First-principles data

CdAl4As4S [I-4]
functional: r2SCAN meta-GGA
magnetic moment: 0.00 μB/atom

orthorhombic MnSnF4 [Cmc21, No. 36]
functional: r2SCAN+U
magnetic moment: 0.00 μB/atom

Mg2HgTe3 [Cc]
functional: HSE06 hybrid DFT
magnetic moment: 0.00 μB/atom

inverse spinel CoFe2O4 [Imma, No. 74]
functional: r2SCAN+U
magnetic moment: 0.43 μB/atom
expt.: CoFe2O4 (inverse spinel, Fd-3m): saturation moment per atom = 0.529 μB (extrapolated to 0 K)

Ag2ZnSnS4 [I-42m]
functional: r2SCAN+rVV10
magnetic moment: 0.00 μB/atom

cubic quadruple perovskite PbMn7O12
functional: r2SCAN meta-GGA
magnetic moment: 1.35 μB/atom

tetragonal LaAg2Bi2 [P4/nmm, No. 129]
functional: r2SCAN+rVV10
magnetic moment: 0.00 μB/atom

tetragonal Ho2O2Te [I4/mmm, No. 139]
functional: r2SCAN meta-GGA
remark: 4f moments left out
magnetic moment: 0.00 μB/atom

orthorhombic LaCd3As3 [Ama2, No. 40]
functional: r2SCAN+rVV10
magnetic moment: 0.00 μB/atom

cubic FeCo3 [Pm-3m, No. 221]
functional: r2SCAN meta-GGA
magnetic moment: 2.04 μB/atom

orthorhombic ZrSe5 [Cmcm, No. 63]
functional: r2SCAN+rVV10
magnetic moment: 0.00 μB/atom

BaIn2Te4 [Cccm]
functional: r2SCAN+rVV10
magnetic moment: 0.00 μB/atom

orthorhombic HfTe5 [Cmcm, No. 63]
functional: vdW-DF3-opt2
magnetic moment: 0.00 μB/atom

cubic MgHfF6 [Fm-3m, No. 225]
functional: r2SCAN meta-GGA
magnetic moment: 0.00 μB/atom

Y3Pt [Pnma]
functional: r2SCAN meta-GGA
magnetic moment: 0.14 μB/atom

Mn2Pd3CuIn2 [R3m]
functional: r2SCAN meta-GGA
magnetic moment: 1.10 μB/atom

orthorhombic SrLu2Te4 [Pnma, No. 62]
functional: r2SCAN meta-GGA
magnetic moment: 0.00 μB/atom

rhombohedral GdBiO3 [R-3, No. 148]
functional: r2SCAN meta-GGA
magnetic moment: 0.00 μB/atom

HgZnTeS [R3m]
functional: r2SCAN+rVV10
magnetic moment: 0.00 μB/atom

monoclinic Sc2Zr2Co2In5 [P2/m, No. 10]
functional: r2SCAN meta-GGA
magnetic moment: 0.00 μB/atom

tetragonal MnNiAl2 [P4/mmm, No. 123]
functional: r2SCAN meta-GGA
magnetic moment: 0.71 μB/atom
expt.: Ni0.5Mn0.5Al (alloy, Pm-3m): saturation moment per atom = 0.385 μB (4 K, vibrating sample magnetometry)

rhombohedral CaSnSe2 [R-3m, No. 166]
functional: r2SCAN+rVV10
magnetic moment: 0.00 μB/atom

CdSnSbP [I212121]
functional: r2SCAN+rVV10
magnetic moment: 0.00 μB/atom

orthorhombic MnAlB [Cmcm, No. 63]
functional: r2SCAN meta-GGA
magnetic moment: 0.00 μB/atom

monoclinic C4H2O2SCl2 [C2/c, No. 15]
functional: r2SCAN+rVV10
magnetic moment: 0.00 μB/atom

Au8Cd [I4/mmm]
functional: r2SCAN meta-GGA
magnetic moment: 0.00 μB/atom

γ-Co2SiO4
functional: HSE06 hybrid DFT
remark: the magnetic order is undecided
magnetic moment: 0.86 μB/atom

tetragonal YCr2Si2C [P4/mmm, No. 123]
functional: r2SCAN meta-GGA
magnetic moment: 0.00 μB/atom

orthorhombic MoFeSi [Pnma, No. 62]
functional: r2SCAN meta-GGA
magnetic moment: 0.00 μB/atom

rhombohedral CaAl2O(BO3)2 [R-3c, No. 167]
functional: r2SCANh
magnetic moment: 0.00 μB/atom

hexagonal Mn5Ge3 [P63/mcm, No. 193]
functional: r2SCAN meta-GGA
magnetic moment: 1.93 μB/atom
expt.: saturation moment per atom = 1.56 μB (hexagonal Mn5Si3 (D8_8) type, earlier measurement)

rhombohedral Sc4SeS3 [R-3m, No. 166]
functional: r2SCAN+rVV10
magnetic moment: 0.00 μB/atom